First-principles data

When Ni2PdS4 (Cmmm) (at 6 GPa) is calculated with HSE06, the calculated band gap Eg is 0.00 eV.

When AgSn2Te3 (Immm, orthorhombic) (+3% strain along [010], no Poisson relaxation) is calculated with HSE06, the calculated band gap Eg is 0.00 eV.

We ran optB86b-vdW on GeIn5 (P2/m, monoclinic) and found that its calculated band gap Eg is 0.00 eV.

When RbNaCaH4 (I4mm) is calculated with HISS+SOC, the calculated band gap Eg is 4.58 eV.

When Al4LaNb (F-43m, cubic) (keeping the ScNbAl4 lattice) is calculated with PBEsol, the calculated band gap Eg is 0.00 eV.

We ran vdW-DF-C09 on Cd2HgS4Zn (R3m, rhombohedral) (under uniaxial strain of +2% in the [1-100] direction) and found that its calculated band gap Eg is 0.60 eV.

When AgHfPdZn (F-43m, cubic) is calculated with HSE06, the calculated band gap Eg is 0.00 eV.

When AlGaI6Sn (R3, rhombohedral) (under uniaxial strain of -0.5% in the [1-100] direction) is calculated with HSE06+D3(BJ), the calculated band gap Eg is 2.77 eV.

We ran HSE06 on scheelite-type BaWO4 (I41/a) and found that its calculated band gap Eg is 6.34 eV.

We ran TPSSh on CsPbSb (R3m, rhombohedral) and found that its calculated band gap Eg is 0.67 eV.

We ran PBEsol on Zr3Pd2Zn (P4mm) and found that its calculated band gap Eg is 0.00 eV.

When MoWTi2Si4 (Pmm2) is calculated with HSE06, the calculated band gap Eg is 0.00 eV.

We ran optB88-vdW on Sn4SSeTe2 (R3m) (+3.6% biaxial strain in the (11-20) plane, other dimensions held) (remark: doubtful: the cells may differ in a second way, such as a distortion that only some of them made, so their differences needn't come from the stated change) and found that its calculated band gap Eg is 0.42 eV.

We ran WC on Fe2Si (P-3m1, trigonal) ((0001) in-plane biaxial strain of +1%) and found that its calculated band gap Eg is 0.00 eV.

We ran TASK on Ge6Si3Sn (Cm, monoclinic) (under +2.25% shear between [010] and [100]) and found that its calculated band gap Eg is 0.79 eV.

When Ba2BrInO3 (P4/nmm, tetragonal) (ε_biax = +2% in the (001) plane, all other strains zero) is calculated with r2SCAN+D3(BJ), the calculated band gap Eg is 2.45 eV.

We ran r2SCAN+D3(BJ)-ATM+SOC on AlGa4N5 (I-4m2, tetragonal) and found that its calculated band gap Eg is 2.62 eV. In the lab, Al0.2Ga0.8N (alloy, P63mc) shows an optical gap of 3.88 eV (film, n-type, on sapphire, from transmission cut-off near 320 nm, nominal composition, optical transmission).

We ran LDA on CaGa4O7 (C2/c, monoclinic) and found that its calculated band gap Eg is 2.57 eV.

When Ca2O7V2 (C2/m, monoclinic) is calculated with evGW0@r2SCAN, the calculated band gap Eg is 6.18 eV. In experiments on Ca2O7V2 (P-1), the band gap is 2.67 eV (powder, UV-visible absorption edge).

When KPS (P21/m) is calculated with LDA (remark: doubtful: the gap is so narrow that the bands may be crossed or inverted), the calculated band gap Eg is 0.14 eV.

When Cu2GaInTe4 (I-42m, tetragonal) ((001) in-plane biaxial strain of +1.5%) is calculated with r2SCAN, the calculated band gap Eg is 0.18 eV. In experiments on Cu2GaInTe4 (alloy, I-42d), the band gap is 1.27 eV (film, optical absorption).

We ran HSE03 on Ir3Pt (R-3m, rhombohedral) and found that its calculated band gap Eg is 0.00 eV.

We ran HSE06 on AlGaK2Se4 (I-4, tetragonal) and found that its calculated band gap Eg is 3.23 eV.

When Fe3InSn2 (P6/mmm, hexagonal) is calculated with HSE12s (remark: not the ground state), the calculated band gap Eg is 0.00 eV.

We ran r2SCAN+D3(BJ) on Mg3Se4Sn (I-42m, tetragonal) and found that its calculated band gap Eg is 1.28 eV.

When LuCo2B2 (Fddd) is calculated with HSE06, the calculated band gap Eg is 0.00 eV.

We ran evGW0@PBEsol on CdMg2O3 (P-3m1, trigonal) and found that its calculated band gap Eg is 3.91 eV.

When Cl2Pb (Fm-3m, cubic) is calculated with v2-sregTM, the calculated band gap Eg is 3.49 eV. Experimentally, Cl2Pb (orthorhombic, Pnma) has a band gap of 4.88 eV (298 K).

When BrCl3Sb4Se4 (P3m1, trigonal) is calculated with HSE03, the calculated band gap Eg is 1.36 eV.

When AgSnZn (F-43m, cubic) is calculated with HSE06, the calculated band gap Eg is 0.00 eV.

When In2LuN4Sc (P2/m, monoclinic) is calculated with r2SCAN, the calculated band gap Eg is 2.11 eV.

We ran HSE06 on Ca2MgTe3 (P-3m1, trigonal) and found that its calculated band gap Eg is 2.44 eV.